DFT results

Nb₉Pd₂₅Au₂ [Immm], middle pair / HSE12s / mean density of states in a window of roughly ±0.4 eV centred on EF 0.405 states/eV per atom
ZrRh3Zn2 [P-3m1], (10-10) surface, 11.3 Å film / HSE06 hybrid DFT / calculated electronic band gap 0.00 eV
TiNiCo6 [Fm-3m] / DFT-LDA (remark: doubtful: it includes the strain energy of another functional's geometry) / energy of mixing ΔE_mix (reference states: TiCo₃ and NiCo₃, both in space group Pm-3m) 66.64 meV atom⁻¹
In₆Al₃GaP₂As₈ [C2] / MACE-MPA-0 (machine-learned potential) / E_form -0.32 eV atom⁻¹
MgTe (magnesium telluride) [R-3m], two-dimensional (2D) nanosheet, 1 layer / PBEsol+D3(BJ) / calculated smallest direct gap 2.878 eV [observed: bulk MgTe (F-43m): band gap = 3.6 eV]
TiNi2Te3 [P21/m], neutral Ti-on-Ni antisite (8-fold site), 24-atom cell / r2SCAN meta-GGA / mean density of states in a window of roughly ±0.4 eV centred on EF 0.578 states/eV per atom
PdPt3Ge2 [Pmc21] / HSEsol / mean density of states in a window of roughly ±0.4 eV centred on EF 0.147 states/eV per atom
CdHgSSe [Pm] / HISS+SOC / calculated largest energy gap near the Fermi level 1.163 eV / calculated highest occupied to lowest unoccupied eigenvalue gap 1.163 eV
Sr₄Ag₄Te₃SBr₄ [I4mm] / DFT (PBEsol) / harmonic average of the effective mass of holes over crystal directions 0.536 m0
YInGaN₃, (100) surface slab, about 11 Å thick (on the ordered crystal's own axes) / AM05 / ionisation energy 5.56 eV
ZnInNO [Pmc21], (010) surface, 5.8 Å film / r2SCAN+D4 (remark: doubtful: the cells may differ in a second way, such as a distortion that only some of them made, so their differences needn't come from the stated change) / EA 4.37 eV
SrBiSe₂F [P4/nmm], two-dimensional (2D) nanosheet, 2 layers / r2SCAN+D3(BJ) / ionisation energy 5.33 eV
Ag₃GaBi₃S₈ [R-3m] / v2-sregTM / mean density of states in a window of roughly ±0.4 eV centred on EF 0.291 states/eV per atom
MoSn₅ [I4/mcm] / DFT (PBEsol) / mean atomic volume 23.2 A^3/atom
K2CdSbH [P21/m], (100) surface, 7.1 Å film / HSEsol / EA 1.00 eV
Cs₃KRb₂S₆ [Imm2] / rSCAN / calculated electronic band gap 2.01 eV